DFT-r2SCAN run on Li3TaO4 (trilithium tantalate) (I4/mmm, tetragonal) finished: average volume per atom = 9 Å3/atom [measured: Li3TaO4 (C2/c): volume 9.43 Å³/atom (293 K, diffraction)]
DFT-r2SCAN run on Fe3Pd (Fm-3m, cubic) finished: E_form = 0.0 eV/atom
DFT-r2SCAN run on CuTl2Se (P4/nmm, tetragonal) finished: theoretical density = 9.14 g/cm3, energy relative to competing phases = 161 meV atom⁻¹, cohesive energy = 2.82 eV/atom, D(EF) = 0.31 per eV per atom
r2SCAN+rVV10 run on Tl2PdBr6 (R-3, rhombohedral) finished: average volume per atom = 29 Å3/atom
r2SCAN+rVV10 run on Ba2Mo3Sb3 (P-6m2) finished: average volume per atom = 28 Å3/atom
Boltzmann equation in PET-MAD, on a structure that the potential relaxed and DFT didn't run on Sc6MoO12 (R-3, rhombohedral), temperature: 300 finished: wave-like tunneling fraction of κL at 300 K from the Boltzmann transport equation with a machine learning potential = 23 %, proportion of heat-carrying phonon scattering due to 4-phonon interactions at 300 K (Peierls-Boltzmann equation, machine-learning force field) = 9 %, MFP below which phonons contribute 50% of κ_lat at 300 K (ML potential, BTE) = 16.9 nm
vdW-DF3-opt2 run on beta-indium(II) selenide finished: net spin moment = 0.0 μB per atom
DFT-HSE06 run on TlInSe2 (thallium indium selenide) (P63/mmc, hexagonal) finished: calculated electronic band gap = 0.9 eV [measured: TlInSe2 (I4/mcm): band gap 1.22 eV (single crystal, 300 K, indirect)]
DFT-r2SCAN run on Rb2(NO2)Br (C2) finished: net spin moment = 0.0 μB per atom
an independent-particle absorption spectrum (r2SCAN+rVV10, shifted to HSE06's gap) run on CsSn2Br5 (I4/mcm, tetragonal) finished: optical birefringence at 589 nm = 0.134, optical constant n at 589 nm = 2.30, calculated absorption onset relative to the band gap = 0.21 eV
DFT-HSE06 run on HfGeTe4 (Cmc21) finished: calculated electronic band gap = 0.8 eV [measured: optical gap 0.6 eV (assuming an indirect gap, at room temperature, from a Tauc plot of absorption)]
r2SCAN+rVV10 run on Ga2TeSe2 (Cc, monoclinic) finished: E_form = -0.6 eV/atom